DFT results

| Crystal | Space group | System | Method | Remark | Result | observed |
|---|---|---|---|---|---|---|
| Al3GaAs4 | R3m | - | DFT-LDA | - | orientationally averaged effective hole mass (harmonic average) 0.184 mₑ | - |
| AlGaInN3 | P3m1 | +1.5% biaxial strain parallel to (0001) | DFT (PBE) | - | orientationally averaged effective hole mass (harmonic average) 0.514 mₑ | - |
| Th2N2Se | I4/mmm | on the lattice of Th2N2Te | DFT (PBEsol) | - | orientationally averaged effective hole mass (harmonic average) 0.399 mₑ | - |
| cuprite dicopper oxide | - | +1.2% biaxial strain parallel to (001) | DFT-LDA | - | orientationally averaged effective hole mass (harmonic average) 0.350 mₑ; strain energy Es 0.434 meV/atom; average of the two in-plane principal stresses (tension taken as positive) 0.527 GPa | unstrained Cu2O (cuprite, Pn-3m): hole mass = 0.575 m_e (time-resolved cyclotron resonance) |
| As3Ga2AlN6 | Cm | - | DFT (PBEsol) | - | orientationally averaged effective hole mass (harmonic average) 1.103 mₑ | - |
| ZrHfSr2O6 | Pmna | - | DFT (PBE) | doubtful | orientationally averaged effective hole mass (harmonic average) 2.201 mₑ | - |
| NbTaSb2O10 | Pm | -0.75% biaxial strain parallel to (100) | DFT (PBEsol) | - | orientationally averaged effective hole mass (harmonic average) 1.871 mₑ; strain energy Es 2.104 meV/atom; average of the two in-plane principal stresses (tension taken as positive) -2.976 GPa | - |
| La2FeAlO6 | Fm-3m | - | r2SCAN meta-GGA | doubtful | orientationally averaged effective hole mass (harmonic average) 1.926 mₑ | - |
| Ta2LiNaO4 | P-3m1 | - | DFT (PBE) | - | orientationally averaged effective hole mass (harmonic average) 0.683 mₑ; Hill-averaged shear modulus GH 103.8 GPa; VRH-averaged elastic modulus E 255.6 GPa; c11 418.2 GPa; c12 106.8 GPa | - |
| Bi2ZnGeO6 | R3 | - | DFT (PBE) | - | orientationally averaged effective hole mass (harmonic average) 2.076 mₑ | - |
| β-silicon nitride | P6_3/m | - | GFN1-xTB (tight binding) | - | orientationally averaged effective hole mass (harmonic average) 1.685 mₑ | - |
| Al3InB4N8 | Pmm2 | - | DFT-LDA | doubtful | orientationally averaged effective hole mass (harmonic average) 0.814 mₑ | - |
| rhombohedral tungsten disulphide | - | - | MS2 | - | orientationally averaged effective hole mass (harmonic average) 0.619 mₑ | WS2 (single layer, P63/mmc): hole mass = 0.4 m_e (monolayer, film, 110 K, ARPES) |
| Zn2MgO3 | Cm | +0.8% [100] uniaxial strain | DFT-LDA | - | orientationally averaged effective hole mass (harmonic average) 0.672 mₑ | - |
| SnGeSi2O8 | Imm2 | +1% [010] uniaxial strain | DFT (PBEsol) | - | orientationally averaged effective hole mass (harmonic average) 1.347 mₑ; strain energy Es 1.082 meV/atom; uniaxial stress (tension positive) 4.027 GPa | - |
| silver aluminum disulfide | P3m1 | +2% strain along [1-100], no Poisson relaxation | AM05 | doubtful | orientationally averaged effective hole mass (harmonic average) 0.806 mₑ | - |
| ZnNaHCl2 | Pmmm | 20 GPa | DFT (PBE) | - | orientationally averaged effective hole mass (harmonic average) 0.900 mₑ | - |
| Au6Cs4S5 | P31m | +4.5% biaxial strain parallel to (0001) | r2SCAN meta-GGA | - | orientationally averaged effective hole mass (harmonic average) 2.388 mₑ | - |
| PbSb2O6-type CaSb2O6 | P-31m | +2.4% biaxial strain in the (10-10) plane, other dimensions held | DFT (PBEsol) | - | orientationally averaged effective hole mass (harmonic average) 3.498 mₑ; strain energy Es 10.17 meV/atom; average of the two in-plane principal stresses (tension taken as positive) 4.903 GPa | - |
| GaInCu2O4 | P2/m | - | revPBE+D3(BJ) | doubtful: the gap is so narrow that the bands may be inverted | orientationally averaged effective hole mass (harmonic average) 1.108 mₑ | - |
| orthorhombic tridymite (silicon dioxide) | C222_1 | +1.5% [010] uniaxial strain | DFT (PBE) | doubtful | orientationally averaged effective hole mass (harmonic average) 2.538 mₑ | - |
| AlYN2 | R-3m | - | DFT (PBE) | - | orientationally averaged effective hole mass (harmonic average) 0.442 mₑ; Hill-averaged shear modulus GH 86.80 GPa; VRH-averaged elastic modulus E 225.3 GPa; c11 328.1 GPa; c12 133.7 GPa | - |
| AgLiH2O2 | Pma2 | 6 GPa | DFT (PBEsol) | doubtful | orientationally averaged effective hole mass (harmonic average) 1.582 mₑ | - |
| rock-salt silver(I) chloride | Fm-3m | +1% (001) biaxial strain, out-of-plane dimension fixed | DFT-LDA | - | orientationally averaged effective hole mass (harmonic average) 0.606 mₑ; strain energy Es 1.588 meV/atom; average of the two in-plane principal stresses (tension taken as positive) 1.401 GPa | - |
| titanium orthosilicate | F-43m | - | LAK | doubtful | orientationally averaged effective hole mass (harmonic average) 1.663 mₑ | - |
| Zn4SeS3 | P-43m | - | DFT (PBEsol) | - | orientationally averaged effective hole mass (harmonic average) 0.318 mₑ | - |
| WSnO5 | Pm | - | DFT (PBE) | doubtful | orientationally averaged effective hole mass (harmonic average) 2.049 mₑ | - |
| AlGaIn2Sc4N8 | Cm | +3% [010] uniaxial strain | DFT (PBEsol) | - | orientationally averaged effective hole mass (harmonic average) 0.566 mₑ; strain energy Es 9.597 meV/atom; uniaxial stress (tension positive) 9.293 GPa | - |
| Ga3InO6 | Cm | -2% [100] uniaxial strain | DFT (PBE) | doubtful | orientationally averaged effective hole mass (harmonic average) 3.247 mₑ | - |
| ZnCa2N2 | I4/mmm | +2.4% biaxial strain parallel to (001) | GLLB-SC | - | orientationally averaged effective hole mass (harmonic average) 0.945 mₑ | - |
| MoTiLi2O6 | R3 | +3% biaxial strain parallel to (11-20) | DFT (PBE) | doubtful | orientationally averaged effective hole mass (harmonic average) 2.447 mₑ | - |
| YAgCs2Cl6 | Fm-3m | +4.5% [001] uniaxial strain | DFT (PBEsol) | - | orientationally averaged effective hole mass (harmonic average) 0.796 mₑ; strain energy Es 4.448 meV/atom; uniaxial stress (tension positive) 1.054 GPa | - |